Computed values

At the HSE06+D3(BJ) level, C7H11NO5 (space group P-1, no. 2) (remark: doubtful: the cell may not be fully relaxed) shows a mean electron effective mass of 5.96 m_e.
According to DFT-PBEsol, Br3Cs2I3Mo (space group P-3m1, no. 164) has a density of states within about 0.4 eV of the Fermi level of 0.423 states/eV per atom, a spin polarisation near the Fermi level of 90.08 % and a largest spin moment on one atom of 1.663 μB.
According to r2SCAN+rVV10, H6N4NiO4 (space group C2/m, no. 12) (at 6 GPa) has a longest distance from Ni to its first shell of neighbours of 1.872 Å and a change in volume of -18.73 %.
According to DFT-PBEsol, In2Ga2AsSb3 (space group R-3m) has a volume of 24 Å³/atom.
According to DFT (r2SCAN), Sn5GePb4 (space group Cm) has a formation energy of 0.1 eV/atom.
At the hybrid DFT (HSE06) level, disodium oxide (space group Pnma, no. 62) shows a calculated smallest direct gap of 3.522 eV and a median energy of the optical transitions of 8.588 eV.
At the r2SCAN+rVV10 level, TaPt2SSe5 (space group P3m1) shows a bulk modulus of 43 GPa.
At the DFT (r2SCAN) level, zinc(II) selenide (space group P42/mnm, no. 136) (ε_biax = +0.75% in the (100) plane) shows a calculated smallest direct gap of 1.928 eV. Experiment gives unstrained ZnSe (F-43m) a band gap of 2.82 eV.
At the r2SCAN+D3(BJ)-ATM level, C14H12Br4 (space group P-1, no. 2) (at 1 GPa) shows a volume of 11 Å³/atom. Experimentally, C14H12Br4 (P-1) at ambient pressure has a volume of 12.28 Å³/atom (100 K, diffraction).
At the vdW-DF2 level, Nb3S5Se3Sn (space group P3m1, no. 156) (at 0.5 GPa) shows a density of states within about 0.4 eV of the Fermi level of 0.528 states/eV per atom.
According to DFT (r2SCAN), NbMoW5 intermetallic (space group Cm, no. 8) (ε_biax = +1.5% in the (001) plane) has a longest distance from Nb to its first shell of neighbours of 2.802 Å and a strain normal to the (001) plane of -1.267 %.
According to DFT-PBEsol, CaOTeZn (space group P63mc, no. 186) has a formation energy of -1.6 eV/atom.